DFT results

1. TiCu6GeSe8 (I-4m2, no. 119), I-on-Se substitution (I_Se) (next to 3 Cu and 1 Ti), 1 out of 16: HSE06 density of states within about 0.4 eV of the Fermi energy 0.385 states/eV per atom
2. Ba2TiRuO6 (Fm-3m, no. 225): PBEsol+SOC total magnetic moment per atom 0.20 μB/atom
3. In3GaAl2N6 (R3, no. 146), Si-on-Ga substitution (Si_Ga), 1 out of 4: HSE06 substitution energy 0.09 eV
4. In5Ga3P6As2 (Pm), neutral P vacancy (site 1 of 6), 32-atom cell, from the pure elements: PBEsol ΔE_f 2.02 eV
5. Co3Al4 (R-3m), (10-11) surface, 3.4 Å film: optB86b-vdW+SOC density of states within about 0.2 eV of the Fermi energy 0.865 states/eV per atom, maximum local spin moment 0.806 Bohr magnetons, maximum absolute local orbital moment 0.063 Bohr magnetons
6. Rb2SrCdAs2 (P-4m2, no. 115), neutral Cd antisite on the Sr site (Cd_Sr), 24-atom simulation cell: r2SCAN average outward displacement of the defect's nearest neighbors -0.186 Å, maximum host-atom displacement 0.188 Å
7. Ba2La2ZnW2O12 (R-3): PBE0 computed largest gap near E_F 5.513 eV, computed E_LUMO − E_HOMO 5.513 eV; vs experiment: band gap 3.75 eV (powder, diffuse reflectance)
8. KScSe2(11-20) surface (R3m, no. 160), film thickness 9.8 Å: optB88-vdW (remark: doubtful: it includes the strain energy of another functional's geometry) E_surf 0.65 J m⁻²
9. Sr2UNiO6 (Fm-3m, no. 225): PBEsol (remark: doubtful) total magnetic moment per atom 0.20 μB/atom
10. CrI3 (P-31m), neutral I vacancy, 24-atom cell: r²SCAN+D3(BJ) computed largest gap near E_F 0.336 eV, computed E_LUMO − E_HOMO 0.208 eV; vs experiment: undoped CrI3 (C2/m): optical gap 1.14 eV (single crystal, 300 K, transmittance and reflectance)
11. Pd2Au3In3 (P31m, no. 157), Ni-on-Au substitution (Ni_Au), 1 out of 9: r²SCAN+SOC density of states within about 0.4 eV of the Fermi energy 0.277 states/eV per atom
12. MgIrZn2(100) surface (I4/mmm, no. 139), film thickness 5.7 Å: PBEsol E_surf 1.65 J m⁻²
13. ordered Zn0.25Hg0.75S0.25Se0.25Te0.5 (Fmm2, no. 42): r2SCAN mixing energy relative to Zn4SSeTe2 and Hg4SSeTe2 in the P-4m2 structure 3.096 meV/atom
14. Sc2S3 (Fddd, no. 70), Ga-on-Sc substitution (Ga_Sc) (site 2 of 2), 1 out of 16: r2SCAN substitution energy 4.56 eV
15. FeAl3(001) surface (P42/mnm, no. 136), film thickness 15.7 Å: HLE17 valence band maximum below the vacuum level 4.54 eV
16. FeRuZn6 (Cmcm, no. 63): HSE06 (remark: not the ground state; doubtful: it includes the strain energy of another functional's geometry) mixing energy relative to RuZn3 and FeZn3 in the I4/mmm structure -51.57 meV/atom
17. Ru2Co2NiAl5 (R-3m, no. 166): r2SCAN (remark: without LO-TO splitting) ω_max(Γ) 385 cm^-1
18. V3Cr5 (Cmmm, no. 65), neutral vanadium antisite on the Cr site (site 3 of 3), 32-atom host supercell, V-rich regime: SevenNet-0 (machine-learned potential) ΔE_f -0.07 eV
19. ordered Cd0.625Zn0.375S0.375Se0.625 (P3m1, no. 156), As-on-S substitution (As_S) (site 1 of 3), 1 out of 9: r²SCAN+rVV10 substitution energy 2.35 eV
20. LaSbP2(010) surface (Cm, no. 8), film thickness 4.0 Å: LAK valence band maximum below the vacuum level 5.51 eV
21. KLiZnTe2(100) surface (C2/m, no. 12), film thickness 12.0 Å: optB86b-vdW+U (remark: doubtful: it includes the strain energy of another functional's geometry) E_surf 0.43 J m⁻²
22. CsTlTeSe2 (C2/m), (010) surface, 10.7 Å film: vdW-DF3-opt2 valence band maximum below the vacuum level 4.10 eV
23. Ti2In5 (P4/mbm, no. 127), Zr-on-Ti substitution (Zr_Ti), 1 out of 8: PBEsol substitution energy -0.33 eV
24. VCrMnGe (F-43m), (110) surface, 4.1 Å film: r2SCAN (remark: doubtful) vacuum work function 4.37 eV
25. P2WO8 (C2/m, no. 12), As-on-P substitution (As_P) (site 2 of 2), 1 out of 8: GW (G0W0@r²SCAN) computed largest gap near E_F 4.584 eV, computed E_LUMO − E_HOMO 4.584 eV
26. Mg6S5Se(010) surface (C2/m, no. 12), film thickness 16.6 Å: WC (remark: doubtful: it includes the strain energy of another functional's geometry) E_surf 1.06 J m⁻²
27. Ba2SrReO6 (C2/m, no. 12): r²SCAN+D3(BJ) density of states within about 0.2 eV of the Fermi energy 0.557 states/eV per atom
28. Rb2K2BeAs2, (11-20)-oriented slab, thickness: approx. 8 Å, indexing: ordered cell, substitution: Zn for outermost Be: SOGGA valence band maximum below the vacuum level 2.75 eV
29. Sc2ZrTaNi8Ga4 (Imm2): r2SCAN average nearest-neighbor distance around Ta (CN = 8) 2.607 Å
30. VCuAl, (001)-oriented slab, ~8 Å thick: rev-vdW-DF2+SOC vacuum work function 4.73 eV
31. double perovskite La2CoMnO6(010) surface (P21/c, no. 14), film thickness 5.4 Å: PBEsol E_surf 1.15 J m⁻²
32. CrS2 (R3m, no. 160), neutral O in an interstitial position (O_i), 48-atom host supercell, S-rich regime: r²SCAN+D3(BJ) ΔE_f -0.52 eV